Simulation summary

Within PET-OMat-S (machine-learned potential), ordered Na2InP0.5Sb0.5 in #38 is found to have a cell volume per atom of 26.3 Å³/atom.

LiO2 in P21/c was studied in r²SCAN, where its cell volume per atom equals 9.6 Å³/atom. When LiO2 (Fm-3m) is measured, the volume is 8.59 Å³/atom (diffraction).

Within GGA-PBEsol, Ta2AlC MAX phase in P63/mmc (-1.2% biaxial strain in the (10-10) plane) is found to have a cell volume per atom of 13.9 Å³/atom.

Within SevenNet-l3i5+D3(BJ) (machine-learned potential), KRbSrZn2Se4 in Cm is found to have a cell volume per atom of 28.2 Å³/atom.

Within rev-vdW-DF2, Hf3S in #167 is found to have a cell volume per atom of 20.6 Å³/atom.

SnTi2S5Te in #1 was studied in rVV10, where its cell volume per atom equals 23.1 Å³/atom.

beta-ZrSi in Cmcm was studied in GGA-PBEsol, where its cell volume per atom equals 17.3 Å³/atom. In experiments on it, the volume is 17.49 Å³/atom (diffraction).

δ-SnAu in #194 (-0.5% uniaxial strain along [0001]) was studied in HSE12, where its cell volume per atom equals 22.8 Å³/atom. Experimentally, unstrained SnAu (P63/mmc) has a volume of 22.35 Å³/atom (diffraction).

Within PET-OMAD-S (machine-learned potential), ordered Ti2Si0.5Sn0.5 in #12 is found to have a cell volume per atom of 16.4 Å³/atom.

Within MS1, NiGe in #198 is found to have a cell volume per atom of 12.6 Å³/atom. In experiments on NiGe (Pnma), the volume is 13.40 Å³/atom (diffraction).

Within r²SCAN, Ga2Ru in #70 (at 1.5 GPa) is found to have a cell volume per atom of 13.9 Å³/atom.

Within r²SCAN, In2Bi2S5O in #1 is found to have a cell volume per atom of 23.4 Å³/atom.